DFT results

Formula	Space group	System	Method	Remark	Result	lab value
Ga4Se3S	P3m1, no. 156	-	PBE+D2	-	hole mass (harmonic mean over directions) 0.261 m_e	-
NbZr2Hf2N5	R3m, no. 160	under biaxial strain of -1.5% in the (0001) plane	PBE	-	lattice constant a 3.169 Å; lattice constant c 39.73 Å; density 10.13 g/cm³; mean distance to the nearest neighbour 2.244 Å; shortest distance from N to its first shell of neighbours 2.217 Å; longest distance from N to its first shell of neighbours 2.299 Å	-
InSc2YN4	Pmm2, no. 25	under biaxial strain of +1% in the (001) plane	r²SCAN	-	volume 13 Å³ per atom	-
LiNiP2O7	C2	-	r²SCAN	-	lattice constant a 6.567 Å; lattice constant b 7.896 Å; lattice constant c 4.441 Å; density 3.604 g/cm³; mean distance to the nearest neighbour 1.599 Å; β of the conventional cell 106.5 °	-
GaScO3	C2/m, no. 12	-	PBEsol	-	density 4.595 g/cm³; mean distance to the nearest neighbour 1.889 Å; lattice constant a 12.80 Å; lattice constant b 3.165 Å; lattice constant c 5.942 Å; β of the conventional cell 102.3 °	-
Ni3PtGe2Si2	Pm, no. 6	-3% uniaxial strain parallel to [001]	PBE	-	lattice constant a 5.382 Å; lattice constant b 3.540 Å; lattice constant c 5.744 Å; density 8.689 g/cm³; mean distance to the nearest neighbour 2.352 Å; shortest distance from Ni to its first shell of neighbours 2.320 Å	-
ReO3	P6_322, no. 182	-	LDA	-	volume 11 Å³ per atom	ReO3 (Pm-3m): volume = 13.02 Å³/atom (diffraction)
GaAl2In3P3As3	Cm, no. 8	-3% uniaxial strain parallel to [001]	PBE	-	volume 25 Å³ per atom	-
AlGa2In3N6	Cm, no. 8	+1% strain along [001], no Poisson relaxation	PBE	-	calculated smallest direct gap 0.500 eV	-
Nb2O5	Pbam, no. 55	-	PBE	-	calculated band gap 2.5 eV	Nb2O5 (phase not stated): band gap = 3.49 eV (approximate)
AgIn	P3m1	+2.4% biaxial strain in the (0001) plane, other dimensions held	SCAN	-	calculated band gap 0.0 eV	-
CeCdCuO4	I4mm	-	r²SCAN	-	density of states within about 0.2 eV of the Fermi level 0.120 states/eV per atom	-
NiFe2Co	Cmmm, no. 65	-	PET-OMat-S (machine-learned potential)	-	shear modulus (Hill average) 54.29 GPa; Young's modulus (Hill average) 145.7 GPa; Poisson's ratio (Hill average) 0.342; longitudinal speed of sound in a polycrystal 5.165 km/s; transverse speed of sound in a polycrystal 2.531 km/s; elastic Debye temperature 377.9 K	-
Mn3Ir5C2	Amm2	-	PBE	-	lattice constant a 2.847 Å; lattice constant b 13.21 Å; lattice constant c 13.78 Å	-
CuAgBr2	P3m1, no. 156	-	LDA	-	electron effective mass 0.10 electron masses	-
Bi2Mg2Ca	P-3m1, no. 164	+1% equibiaxial strain in (0001), other strain components zero	PET-OMAD-S (machine-learned potential)	-	lowest optical phonon at the zone centre (negative if imaginary) 56.04 cm⁻¹	-
AsVSe4	P-6m2, no. 187	-	PW91	-	density of states within about 0.2 eV of the Fermi level 0.338 states/eV per atom; spin polarisation near the Fermi level -21.67 %; largest spin moment on one atom 0.893 μB	-
BiFeCl	Pmn2_1, no. 31	-	LDA	-	magnetic moment 0.9 μB per atom	-
CuK2As	Cmcm, no. 63	at 3 GPa	r²SCAN+D3(BJ)	-	electron effective mass 0.39 electron masses	-
Nd2Pr2Cr2As5	P-3m1	-	PBE	-	volume 25 Å³ per atom	-
Ge3Si3N8	Pm, no. 6	under biaxial strain of -1% in the (010) plane	HSE06@PBE	-	calculated band gap 4.9 eV	-
NaO3Br	P213	-	PBEsol	without LO-TO splitting	highest zone-center phonon 799 cm⁻¹	-
Hg2BaSi2Te7	Pc, no. 7	-	PBEsol	-	volume 33 Å³ per atom	-
Al2B2N3As	R3m	-	PBE+D3(BJ)	-	volume 10 Å³ per atom	-
Ti3HfO8	Cmmm, no. 65	under biaxial strain of +1.5% in the (100) plane	r²SCAN	-	volume 11 Å³ per atom	-
Hf3Ge3N8	R3, no. 146	-	PBEsol	-	formation energy -0.8 eV per atom	-
ZnSnGe2O4	Cm	-	rev-vdW-DF2	-	volume 14 Å³ per atom	-
RuSbBr6	P-31m, no. 162	same cell size and shape as RuIrBr6	LDA	doubtful: the smearing may have much effect on the result	density of states within about 0.2 eV of the Fermi level 0.871 states/eV per atom; largest spin moment on one atom 0.000 μB	-
rock-salt YS	Fm-3m	-	r²SCAN+rVV10	-	volume 21 Å³ per atom	volume = 20.65 Å³/atom (diffraction)
In2Ca	P6_3/mmc, no. 194	-	LDA	-	calculated band gap 0.0 eV	-
Ba2SrSeO6	R-3	on the lattice of Ba2SrTeO6	PBEsol	doubtful	hole mass (harmonic mean over directions) 3.292 m_e	-
ZnHgSSe	R3m, no. 160	-3.6% uniaxial strain parallel to [0001]	Stillinger-Weber (force field)	-	energy relative to the unstrained cell 8.314 meV/atom; uniaxial stress, positive in tension -3.068 GPa	-